First-principles data

formula	space group	system	functional	volume [Å³/atom]	lab value
CrOs3B8	P6_3/mmc	-	r2SCAN meta-GGA	8.7	-
Ta3Ru2	P4/nmm	-	r2SCAN meta-GGA	16.1	-
Ti3N5	P4/nmm	-	r2SCAN meta-GGA	10.9	-
Cu2In3Sn	R3m	-	r2SCAN meta-GGA	21.1	-
ZnGa3Ge2Te2	C2	-	r2SCAN+rVV10	25.8	-
ZnTiMoO6	Pbcn	-	r2SCANh	10.6	-
Zn2(BF4)As	Cc	-	r2SCAN+rVV10	16.2	-
ferric titanate	C2/c	-	r2SCAN+U	10.5	volume = 10.43 Å³/atom (diffraction)
La2Zn3Al5	P4mm	no spin	r2SCAN meta-GGA	20.0	-
Al5(SH)S7	P1	-	r2SCAN meta-GGA	22.5	-
In2MoS2	P6_3/mmc	-	vdW-DF-cx	21.5	-
Ti3NbN4	R3m	-	r2SCAN meta-GGA	9.9	-
NbMo2	I4/mmm	-	r2SCAN meta-GGA	16.4	-
YTa2NbO6	Cmcm	-	DFT (PBEsol)	12.5	-
vanadium antimonate	I4_1/amd	-	r2SCAN+rVV10	13.4	-
Bi2HgS4	C2/m	-	r2SCAN+D4	25.6	-